DFT results

niobium arsenide in I41md, cell parameters taken from NbP | CHGNet 0.3.0 (machine-learned potential) | C44 51.39 GPa | Poisson's ratio (Voigt–Reuss–Hill average) 0.421 | isotropic aggregate VP 6.387 km s⁻¹ | isotropic aggregate VS 2.359 km s⁻¹ | θD from elastic constants 315.3 K [experimental value: unstrained NbAs (Weyl semimetal phase, I41md): Debye temperature = 450 K (single crystal, calorimetric, thermal relaxation calorimetry)]